chalcostibite CuSbS2 (space group Pnma) (+1.6% biaxial strain in the (001) plane) was studied in PBE, where its length of lattice vector a equals 6.232 Å, its lattice parameter b equals 3.895 Å, its c equals 14.29 Å, its D_calc equals 4.777 g cm⁻³, its average nearest-neighbour interatomic distance equals 2.364 Å and its minimum distance from S to its nearest neighbors equals 2.310 Å. Experimentally, CuSbS2 (Pnma) has a = 6.016, b = 3.797, c = 14.499 Å (diffraction, on the paper's own axes). Experimentally, unstrained CuSbS2 (chalcostibite, Pnma) has a density of 4.95 g/cm³ (natural mineral).